Calculated properties

Task: estimate the HSEsol result for K<sub>2</sub>BiCl<sub>5</sub> (Pnma, no. 62).
Answer: calculated least direct gap 4.41 eV, calculated band gap with spin-orbit coupling 3.57 eV, density 3.57 g/cm³ and energy above competing phases -18 meV/atom

Q: What does r²SCAN give for the (111) face of Cd<sub>2</sub>TiO<sub>4</sub> (Pbam, no. 55)?
A: The surface energy is 0.90 J/m2.

Task: estimate the r²SCAN result for InAl<sub>4</sub>Sb<sub>5</sub> (I-4, no. 82).
Answer: bulk modulus 53 GPa

Task: estimate the r²SCAN result for the (01-18) surface of MnNi4Zn3 (R-3m).
Answer: adsorption energy of H by r2SCAN -0.80 eV, adsorption energy of CO by r2SCAN -1.97 eV and adsorption energy of H less that of CO by r2SCAN 1.17 eV

Q: What does optB86b-vdW give for LiPt<sub>2</sub>Bi<sub>4</sub> (R-3m, no. 166)?
A: The density is 11.80 g/cm³, the energy above competing phases is 10 meV/atom and the states at Fermi level is 0.30 per eV per atom.

Task: estimate the r²SCAN result for a magnesium self-interstitial (Mg<sub>i</sub>) in MgRuO<sub>4</sub> (P2/c, no. 13) (remark: may include the filling of a band).
Answer: binding energy of one added Mg atom 5.01 eV and voltage for one added Mg atom 2.51 V

Task: estimate the the study of adsorption in HSE06 (starting from r2SCAN's structures) result for the (10-14) face of YZrN<sub>2</sub> (R-3m, no. 166).
Answer: adsorption energy of H by HSE06 -0.122 eV

Task: estimate the PBEsol result for MnP-type CrP.
Answer: formation energy -0.66 eV/atom
Measurements on it find a formation enthalpy of -106.7 kJ/mol (298 K).

Task: estimate the r²SCAN result for Cd<sub>2</sub>ZnTe<sub>3</sub> (Imm2, no. 44).
Answer: volume 32.9 Å³/atom

Q: What does r2SCAN+rVV10 give for CdC<sub>4</sub>N<sub>2</sub>H<sub>10</sub>Cl<sub>4</sub>F<sub>6</sub> (C2/c, no. 15)?
A: The volume is 11.9 Å³/atom.
In experiments on it, the volume is 12.88 Å³/atom (293 K, diffraction).

Task: estimate the HSE06 result for LiCuIn<sub>2</sub>Te<sub>4</sub> (I-4, no. 82).
Answer: calculated band gap 1.58 eV

Task: estimate the HSE06+D3 result for PtS<sub>2</sub> (R-3m, no. 166).
Answer: volume 18.7 Å³/atom
Measurements on PtS2 (P-3m1) find a volume of 18.26 Å³/atom (diffraction).

Q: What does HSE06 give for TiNbN<sub>2</sub> (P6<sub>3</sub>/mmc, no. 194)?
A: The calculated band gap is 0.00 eV.

Task: estimate the r2SCAN+U+rVV10 result for Cu2VO3(PO4) (P-1).
Answer: magnetic moment 0.00 μB/atom

Task: estimate the r²SCAN result for MgCdZn<sub>2</sub>O<sub>4</sub> (Pm, no. 6).
Answer: density 5.36 g/cm³, energy above competing phases 70 meV/atom and cohesive energy 3.94 eV/atom

Task: estimate the r2SCAN+D4 result for ScAsTe (Pnma, no. 62).
Answer: calculated band gap 0.29 eV

Q: What does r²SCAN give for Sr2La2O5 (R-3m)?
A: The volume is 17.0 Å³/atom.

Q: What does r2SCAN+rVV10 give for the (01-15) surface of delafossite AgInO2 (R-3m)?
A: The surface energy is 1.19 J/m2.

Q: What does r²SCAN give for a neutral nitrogen vacancy (V<sub>N</sub>) in Zr<sub>4</sub>In<sub>2</sub>N (I4<sub>1</sub>/amd, no. 141) (N-rich conditions)?
A: The formation energy is 4.20 eV.

Task: estimate the r2SCAN+rVV10 result for hübnerite (manganese tungsten oxide).
Answer: shear modulus 60 GPa and Young's modulus 158 GPa

Q: What does r²SCAN give for the (101) face of Zr<sub>4</sub>CuGe (P4/mcc, no. 124)?
A: The surface energy is 1.79 J/m2.

Task: estimate the r²SCAN result for the (11-20) face of PbMgO<sub>3</sub> (R3c, no. 161).
Answer: semilocal electron affinity 6.10 eV and semilocal ionisation energy 7.44 eV

Q: What does r2SCANh give for CaMg<sub>2</sub>Sb<sub>2</sub> (P-3m1, no. 164)?
A: The volume is 28.4 Å³/atom.
In the lab, it shows a volume of 28.51 Å³/atom (diffraction).

Task: estimate the r2SCAN+rVV10 result for Mg5Se4S (R-3m).
Answer: formation energy -1.51 eV/atom